Within bond-order (force field), wurtzite cadmium telluride [P63mc] is found to have a compression modulus of 37 GPa. When CdTe (zincblende, F-43m) is measured, the bulk modulus is 42.4 GPa.
N8Sn3Ti3 [P-6] was studied in GGA-PBE, where its compression modulus equals 123 GPa.
Within GFN1-xTB (tight binding), ordered Ge0.75Sn0.25 [P-4m2] is found to have a compression modulus of 67 GPa.
CuAu-ordered InGaP2 [P-4m2] was studied in GGA-PBE, where its compression modulus equals 67 GPa.
Within GGA-PBEsol, LiH [Fm-3m] is found to have a compression modulus of 38 GPa. As measured, it has a bulk modulus of 35.3 GPa (polycrystal, 298 K, isothermal, 6Li isotope, Born-Mayer fit, static compression).
Within PET-OMat-S (machine-learned potential), O4VW [Cmmm] (remark: doubtful: it relaxed to a cell whose proportions differ from the given one's by over 8%) is found to have a compression modulus of 211 GPa.
Within GGA-PBEsol, ordered BeCdSe1.5Te0.5 [P3m1] is found to have a compression modulus of 57 GPa.
AsIn3P2 [P3m1] was studied in GGA-PBE, where its compression modulus equals 55 GPa.
ordered RuGe0.75Si0.25 [R3] was studied in GGA-PBE, where its compression modulus equals 182 GPa.
Al6Cu2Ru [P-3m1] was studied in PET-OMat-S (machine-learned potential), where its compression modulus equals 100 GPa.
marcasite-type As2Os was studied in PET-MAD-S 1.6 (machine-learned potential), where its compression modulus equals 162 GPa.
Within PET-OMAD-S (machine-learned potential), FeSi-type RuSi [P213] is found to have a compression modulus of 203 GPa.
ordered Al0.5Ga0.5N [R-3m] was studied in GGA-PBE, where its compression modulus equals 231 GPa.
fcc gold was studied in SCAN, where its compression modulus equals 168 GPa. In experiments on it, the bulk modulus is 169 GPa (polycrystal, hard-drawn).
Within r2SCAN meta-GGA, HfGeO4 [I41/a] is found to have a compression modulus of 238 GPa. In the lab, HfGeO4 (I41/a) shows a bulk modulus of 242 GPa (high-pressure angle-dispersive powder X-ray diffraction).
Within Vashishta (force field), zinc-blende indium phosphide is found to have a compression modulus of 72 GPa. As measured, it has a bulk modulus of 71 GPa (cubic).
Within SevenNet-l3i5 (machine-learned potential), AsKLi2O4 [I-42m] is found to have a compression modulus of 50 GPa.
Within PET-OMAD-S (machine-learned potential), Mg3S2Te [P3m1] is found to have a compression modulus of 47 GPa.
rock-salt HfC [Fm-3m] was studied in GGA-PBE, where its compression modulus equals 241 GPa. In the lab, it shows a bulk modulus of 242 GPa (room-temperature experiment of Brown et al. 1966).
Within GGA-PBEsol, Heusler LiPd2Si is found to have a compression modulus of 159 GPa.
Within r²SCAN+D3(BJ), YScGaN3 [P3m1] is found to have a compression modulus of 202 GPa.
Mo [Im-3m] was studied in GGA-PBE, where its compression modulus equals 261 GPa. Measurements on Mo (Im-3m) find a bulk modulus of 260 GPa (bcc, 293 K, adiabatic).
Within r2SCAN meta-GGA, B2 GaRu [Pm-3m] is found to have a compression modulus of 227 GPa.
Within MACE-MPA-0 (machine-learned potential), AsGa7P6 [Imm2] is found to have a compression modulus of 79 GPa.